First-principles data

- trigonal RbGeSbBr$_6$ (P312, trigonal): HSE06 calculated widest gap near the Fermi level 3.411 eV, calculated gap between filled and empty levels 3.411 eV
- RbLaTl2Br6 (R3), Cs_{Rb} center, 1/4 substitution: DD-RSH-CAM calculated widest gap near the Fermi level 6.063 eV, calculated gap between filled and empty levels 6.063 eV
- tetragonal germanium disulfide (I$\bar{4}$2d, tetragonal), iridium atom occupying a germanium lattice site, 25% Ir-doped: LDA calculated widest gap near the Fermi level 0.271 eV, calculated gap between filled and empty levels 0.000 eV; vs experiment: undoped GeS2 (phase not stated): band gap = 3.4 eV
- Ga5AlP3As3 (P3m1), neutral As vacancy (site 2 of 3), 36-atom cell: r2SCAN (remark: doubtful) calculated widest gap near the Fermi level 0.264 eV
- BaCoS2O8 (R-3): r2SCAN calculated widest gap near the Fermi level 1.899 eV, calculated gap between filled and empty levels 1.899 eV
- zinc-blende mercury selenide (F$\bar{4}$3m, cubic), lead atom occupying a mercury lattice site, substitution level 1/16: HISS+SOC calculated widest gap near the Fermi level 0.593 eV, calculated gap between filled and empty levels 0.593 eV; vs experiment: undoped HgSe (F-43m): band gap = 0.0 eV (zero-gap material)
- orthorhombic GaAl$_3$PAs$_3$ (Pmm2, orthorhombic), indium atom occupying a gallium lattice site, substitution level 1/4: r2SCAN calculated widest gap near the Fermi level 1.719 eV, calculated gap between filled and empty levels 1.719 eV
- rhombohedral Ga$_7$P$_3$As$_4$ (R3, rhombohedral): r²SCAN+rVV10 calculated widest gap near the Fermi level 1.510 eV, calculated gap between filled and empty levels 1.510 eV
- trigonal Mg$_2$CdZn$_5$O$_8$ (P3m1, trigonal), neutral zinc-site vacancy (site 2 of 5), periodic cell with 64 atoms: HSE06 calculated widest gap near the Fermi level 0.665 eV, calculated gap between filled and empty levels 0.475 eV, net spin moment of the cell 2 μB, largest spin moment on one atom 0.509 μB
- perovskite calcium titanate (Pnma, orthorhombic), phosphorus atom occupying an oxygen lattice site (5-fold site), substitution level 1/24: r²SCAN+rVV10 (remark: doubtful) calculated widest gap near the Fermi level 0.698 eV; vs experiment: undoped CaTiO3 (Pnma): band gap = 3.5 eV (powder)
- delafossite CuInO2 (R-3m), Ga substituting for In, 1 in 7: HSE06 calculated widest gap near the Fermi level 1.760 eV, calculated gap between filled and empty levels 1.760 eV
- rhombohedral SnSSe (R3m, rhombohedral): DSH calculated widest gap near the Fermi level 1.663 eV, calculated gap between filled and empty levels 1.663 eV; vs experiment: SnSSe (alloy, P-3m1): band gap = 1.59 eV (nanostructure, diffuse reflectance)
- triclinic In$_2$Se$_5$ (P1, triclinic): DSH+SOC calculated widest gap near the Fermi level 2.053 eV, calculated gap between filled and empty levels 2.053 eV
- LiScTl2F6 (Fm-3m), neutral Sc vacancy, 40-atom cell: HISS calculated widest gap near the Fermi level 2.364 eV, calculated gap between filled and empty levels 1.906 eV, net spin moment of the cell 1 μB, largest spin moment on one atom 0.283 μB
- orthorhombic Mg$_3$ZnO$_4$ (Imm2, orthorhombic): RS-DDH calculated widest gap near the Fermi level 5.529 eV, calculated gap between filled and empty levels 5.529 eV
- InGaZnO4 (R3m), As substituting for Ga, 1 in 4: vdW-DF-C09 calculated widest gap near the Fermi level 0.846 eV, calculated gap between filled and empty levels 0.846 eV; vs experiment: undoped InGaZnO4 (R-3m): band gap = 3.5 eV (single crystal)
- triclinic Cd$_3$Hg$_2$Se$_4$Te (P1, triclinic), silver atom occupying a mercury lattice site (next to 2 Se and 2 Te), substitution level 1/6: HSE06 calculated widest gap near the Fermi level 0.454 eV, calculated gap between filled and empty levels 0.000 eV
- monoclinic gallium(III) sulfide: HSE06 calculated widest gap near the Fermi level 2.952 eV, calculated gap between filled and empty levels 2.952 eV; vs experiment: band gap = 3.05 eV (monoclinic, single crystal, 300 K, thermoreflectance)
- triclinic U$_3$H$_2$O$_{10}$ (P$\bar{1}$, triclinic): DD-RSH-CAM calculated widest gap near the Fermi level 5.882 eV, calculated gap between filled and empty levels 5.882 eV
- cubic K$_2$Pb$_2$O$_3$ (I2$_1$3, cubic): evGW@r²SCAN calculated widest gap near the Fermi level 2.739 eV, calculated gap between filled and empty levels 2.739 eV
- orthorhombic zinc silicon nitride (Pna2$_1$, orthorhombic), manganese atom occupying a silicon lattice site, substitution level 1/8: r2SCAN (remark: doubtful) calculated widest gap near the Fermi level 0.923 eV
- monoclinic Ga$_3$Al$_5$As$_8$ (Pm, monoclinic), neutral arsenic-site vacancy (site 5 of 8), periodic cell with 64 atoms: OFR2 calculated widest gap near the Fermi level 0.807 eV, calculated gap between filled and empty levels 0.000 eV
- rock-salt quicklime (Fm$\bar{3}$m, cubic), bismuth atom occupying a calcium lattice site, substitution level 1/16: HSE06 calculated widest gap near the Fermi level 3.905 eV, calculated gap between filled and empty levels 0.000 eV, net spin moment of the cell 1 μB, largest spin moment on one atom 0.328 μB; vs experiment: undoped CaO (Fm-3m): band gap = 7.0 eV
- sulvanite-type Cu3VTe4 (P-43m), W substituting for V, 1 in 4: PBEsol (remark: doubtful: the moment doesn't fit the electron count, so bands are partly filled on this k-mesh) calculated widest gap near the Fermi level 0.523 eV, calculated gap between filled and empty levels 0.000 eV